orthorhombic Ti3C2N in Immm was studied in DFT-r2SCAN, where its shear modulus equals 214 GPa and its Young's modulus equals 510 GPa.
Within DFT-r2SCAN, cubic Fe7Ir(310) surface in Im-3m is found to have a specific surface energy of 2.59 J/m².
Within G0W0@r²SCAN, before the exciton, rhombohedral magnesium hafnate (MgHfO3) in R3c is found to have a calculated QP gap E_g (G₀W₀, no e–h interaction) of 7.66 eV.
Pd4CuHg3 in P4/mmm was studied in DFT-r2SCAN, where its D_calc equals 13.81 g/cm³, its formation energy with respect to competing phases equals -3 meV per atom, its cohesive energy equals 2.91 eV atom⁻¹ and its density of states at the Fermi level equals 0.25 per eV per atom.
The (11-1) surface of TlSeS in C2 was studied in r²SCAN+rVV10, where its specific surface energy equals 0.32 J/m².
Within G0W0 with spin-orbit coupling, monoclinic LaBi5O9 in Cm is found to have a calculated bandgap of 2.82 eV.
Within DFT-r2SCAN, cubic ZrTi3N in Pm-3m is found to have a D_calc of 5.43 g/cm³, a formation energy with respect to competing phases of 137 meV per atom, a cohesive energy of 5.66 eV atom⁻¹ and a density of states at the Fermi level of 0.85 per eV per atom.
CaTh3N4 in Pm-3m was studied in derived from the RPA on the volume (on r²SCAN's orbitals), where its RPA-calculated Th mass loading per unit volume equals 8.60 g/cm³.
alpha-BeH2 in Ibam was studied in r²SCAN+rVV10, where its net magnetic moment μ equals 0.00 μB/atom.
Within AFQMC on cohesion (with the RPA's size correction), tetragonal BaZrN2 in P4/nmm is found to have an AFQMC atomization energy per atom of 5.87 eV atom⁻¹ and a correlation share of E_coh of 43 %.
tetragonal Ca2TiO4(110) surface in I4/mmm was studied in DFT-r2SCAN, where its IP equals 6.04 eV.
Within r²SCAN+DMFT at 600 K with a fixed double counting, paramagnetic, MgTi3N in Pm-3m is found to have a paramagnetic DMFT band gap of 0.0 eV, an effective mass enhancement from dynamical mean-field theory of 1.20, a largest instantaneous local magnetic moment along one axis from DMFT of 1.62 μ_B and a maximum single-axis long-lived local moment of the paramagnetic phase from DMFT of 0.10 μ_B.
tetragonal Zn2GeS4 in I-42m was studied in G0W0 with the Wannier-Mott model (from r²SCAN) (remark: with the binding by the Wannier-Mott model), where its calculated optical band gap (G0W0-BSE) equals 3.89 eV and its lowest direct exciton energy (G0W0+BSE) equals 3.89 eV.
Within DFT-HSE06, orthorhombic potassium formate (KHCO2) in Cmcm is found to have a calculated smallest direct gap of 6.13 eV.
Within r²SCAN+rVV10, tetragonal Ca7Sb3N2(001) surface in I4/mmm is found to have a work function Φ of 4.22 eV.
pyrite-type platinum dibismuthide was studied in DFT-r2SCAN, where its incompressibility equals 93 GPa.
Within AFQMC on the volume (with the RPA's size correction), ilmenite-type magnesium metagermanate in R-3 is found to have a V_AFQMC of 9.72 Å³/atom, an auxiliary-field quantum Monte Carlo correction to the volume of 0.2 % and a B_AFQMC of 186 GPa. Experiment gives MgGeO3 (R-3) a volume of 9.67 Å³/atom (diffraction) and a bulk modulus of 195 GPa (ilmenite, diamond-anvil powder XRD).
Within PBEsol+DMFT at 600 K with a fixed double counting, tetragonal Rh2FeGa in I4/mmm is found to have a share of the density of states projected onto magnetic ions at the poorer gap edge in dynamical mean-field theory (0 if there is no gap or a wide band sets it) of 0.00 % and a mean persistent Fe moment (DMFT) of 2.98 μ_B.
cubic Gd2IrHg in Fm-3m was studied in r²SCAN+rVV10, where its V/N equals 22.6 Å³/atom.
MgGaF5 in C2/c was studied in r²SCAN+rVV10, where its formation energy from the elements equals -3.27 eV atom⁻¹.
rhombohedral La7Mo7O30 in R-3 was studied in r²SCAN+U, where its D_calc equals 6.09 g/cm³ and its formation energy with respect to competing phases equals 1 meV per atom.
Within DFT-r2SCAN, cubic Co2Zn11 in I-43m is found to have a D_calc of 8.06 g/cm³, a formation energy with respect to competing phases of -5 meV per atom, a cohesive energy of 2.04 eV atom⁻¹ and a density of states at the Fermi level of 0.26 per eV per atom.
triclinic V2OF5 in P1 was studied in the RPA on the spins' coupling (on r²SCAN+U's orbitals) (remark: too small to rank the orders), where its E_AFM − E_FM (RPA) equals -2 meV per magnetic atom.
Within DFT-r2SCAN, a (01-12)-oriented surface of rhombohedral sodium azide (NaN3) in R-3m is found to have an IP of 5.56 eV.
Within r²SCAN+DMFT at 600 K with a fixed double counting, rhombohedral VFeCo4Ga2 in R-3m is found to have a share of the density of states projected onto magnetic ions at the poorer gap edge in dynamical mean-field theory (0 if there is no gap or a wide band sets it) of 0.00 %.
triclinic Bi2FeGaO6 in P1 was studied in DFT-r2SCAN, where its net magnetic moment μ equals 0.00 μB/atom.
Within r²SCAN+U, CaMn16O32 in Pm is found to have a D_calc of 4.38 g/cm³ and a formation energy with respect to competing phases of 13 meV per atom.
Ba2Bi2O5 in P21/c was studied in r²SCAN+rVV10, where its incompressibility equals 56 GPa.
monoclinic barium pyroborate (Ba2B2O5) in P2_1/c was studied in DFT-r2SCAN, where its shear modulus equals 21 GPa and its Young's modulus equals 58 GPa.
Within r²SCAN+rVV10, hexagonal Sc2CSb in P6_3/mmc is found to have a D_calc of 5.20 g/cm³, a formation energy with respect to competing phases of -4 meV per atom, a cohesive energy of 5.62 eV atom⁻¹ and a density of states at the Fermi level of 0.26 per eV per atom.
monoclinic SiC4H8Br4 in P2_1/m was studied in diffusion Monte Carlo on cohesion (with LDA's fixed nodes), where its diffusion Monte Carlo cohesive energy equals 3.85 eV atom⁻¹.
Within UppASD on a fit to orders in HSE06, orthorhombic Ni3O4 in Cmmm is found to have a Néel temperature used in the spin-dynamics simulation of 549 K, a highest magnon frequency at 300 K of 21.1 THz and a highest-energy magnon linewidth at 300 K of 1.7 THz.